First-principles data

As measured, CaNb2O6 (Pbcn) has a refractive index of 2.19 (fersmite, at 589 nm, greatest principal value, natural mineral, about 6 wt% rare-earth oxides and 2 wt% TiO2). At the r²SCAN with independent particles and HSE06's gap, at long wavelengths level, CaNb2O6 (calcium metaniobate) (Pbcn) (on the r2SCAN structure) shows a refractive index of 2.10 and a birefringence of 0.0687.
When AgAlTe2 (I-42d) is measured, the band gap is 2.27 eV (chalcopyrite, direct). At the rVV10 level, AgAlTe2 (silver aluminum ditelluride) (I-42d) shows a theoretical least direct gap of 0.83 eV.
Experiment gives Ti4Ni2O (Fd-3m) a volume of 12.98 Å³/atom (diffraction). At the LAK level, η-Ti4Ni2O shows a volume of 13.3 Å³ per atom.
Measurements on Cs2ZnGe3Se8 (P212121) find a volume of 30.14 Å³/atom (293 K, diffraction). At the vdW-DF3-opt2 level, Cs2ZnGe3Se8 (P212121) shows a volume of 29.6 Å³ per atom.
According to vdW-DF3-opt2, T′-phase neodymium copper oxide (remark: 4f moments left out) has a net moment of 0.01 μB per atom.
According to PBE0, iseite (Mn2Mo3O8) has a theoretical least direct gap of 3.44 eV.
As measured, CoSb3 (Im-3) has a band gap of 0.23 eV (skutterudite). According to HSE06, cobalt triantimonide skutterudite (on the r2SCAN structure) has a theoretical band gap of 0.74 eV.
When MnSiO3 (rhodonite, P-1) is measured, the formation enthalpy is -1321.6 kJ/mol, or -2.7395 eV/atom (298.15 K). According to BLYP, MnSiO3 (manganese(II) metasilicate) (P2_1/c) has an energy of formation of -2.34 eV per atom.
According to B3LYP, orthorhombic ZnSiN2 (Pna21) (on the r2SCAN structure) has a theoretical band gap of 5.33 eV.
Measurements on EuSe2 (I4/mcm) find a = 6.396, c = 7.859 Å (tetragonal, single crystal, 273 K, single-crystal X-ray diffraction). At the optB88-vdW level, EuSe2 (europium diselenide) (I4/mcm) shows a lattice constant a of 6.375 Å and a lattice constant c of 7.634 Å.
At the HSE06 level, CsOH (Cmc21) shows a volume of 19.3 Å³ per atom.
In experiments on TmZn (Pm-3m), the shear modulus is 38.1 GPa (single crystal, 300 K, Hill average of measured single-crystal elastic constants), the Young's modulus is 97 GPa (single crystal, 300 K, Hill average of measured single-crystal elastic constants), the Poisson's ratio is 0.27 (single crystal, 300 K, Hill average of measured single-crystal elastic constants), the C11 is 103.03 GPa (300 K) and the C12 is 55.23 GPa (300 K). According to vdW-DF3-opt2, CsCl-type TmZn has an isotropic shear modulus of 34.8 GPa, an isotropic Young's modulus of 89.5 GPa, an isotropic Poisson's ratio of 0.287, an elastic constant C11 of 98.5 GPa, an elastic constant C12 of 55.9 GPa and an elastic constant C13 of 55.9 GPa.
In the lab, RbCl (Fm-3m) shows a C44 of 4.71 GPa (single crystal, 259 K). According to vdW-DF3-opt2, rock-salt RbCl (Fm-3m) has an elastic constant C33 of 45.9 GPa, an elastic constant C44 of 4.6 GPa and an elastic constant C66 of 4.6 GPa.
According to BLYP, La2MgTiO6 (lanthanum magnesium titanate) (P2_1/c) has an electronic permittivity of 5.06.
When K2Se (Fm-3m) is measured, the formation enthalpy is -372.6 kJ/mol. According to HSE06+D3, antifluorite dipotassium selenide has an energy of formation of -1.27 eV per atom.
Experimentally, K3Cu3Th2S7 (Cmcm) has an optical gap of 2.49 eV (at an unstated temperature, by optical spectroscopy). According to r²SCANh, K3Cu3Th2S7 (Cmcm) (on the r2SCAN structure) has a theoretical band gap of 2.25 eV.
In the lab, CdP2 (tetragonal) shows an electronic permittivity of 7.7 (single crystal, along c, 300 K, infrared reflectivity oscillator fit). At the r²SCAN with independent particles and G0W0's gap level, β-CdP2 (P43212) (on the r2SCAN structure) shows an electronic permittivity of 8.32.
At the r²SCANh level, stolzite (lead tungsten oxide) shows an isotropic shear modulus of 27.0 GPa, an isotropic Young's modulus of 72.5 GPa, an isotropic Poisson's ratio of 0.343, an elastic constant C11 of 116 GPa, an elastic constant C12 of 72.1 GPa and an elastic constant C13 of 54.9 GPa.
In the lab, CsYTe3O8 (R-3) shows a = 7.377, c = 28.933 Å (298 K, diffraction). According to PBEsol, CsYTe3O8 (R-3) has a lattice constant a of 7.309 Å and a lattice constant c of 28.855 Å.
According to revPBE, jadarite (NaLiHSiB3O8) has an elastic constant C33 of 113 GPa, an elastic constant C44 of 26.7 GPa and an elastic constant C66 of 25.0 GPa.
According to revPBE, C15 ZrCr2 (Fd-3m) has an energy of formation of -0.03 eV per atom.
According to vdW-DF3-opt2, CrP4 (chromium tetraphosphide) (C2/c) has a volume of 14.8 Å³ per atom.
Experimentally, Ag2Te (P21/c) has a = 8.162, b = 4.467, c = 8.973 Å (monoclinic beta phase, P21/c setting, on the paper's own axes). According to r²SCAN+D4, β-disilver telluride has a lattice constant a of 7.967 Å, a lattice constant b of 4.458 Å, a lattice constant c of 9.039 Å and a cell angle β of 122.27 degrees.
Experimentally, ZrS3 (P21/m) has a highest zone-centre phonon of 527 cm⁻¹ (298 K, Ag mode, Raman). According to PBEsol, harmonic, on the crystal relaxed again in that, ZrS3 (zirconium trisulphide) (P2_1/m) (remark: without LO-TO splitting) has a top optical phonon of 514 cm⁻¹.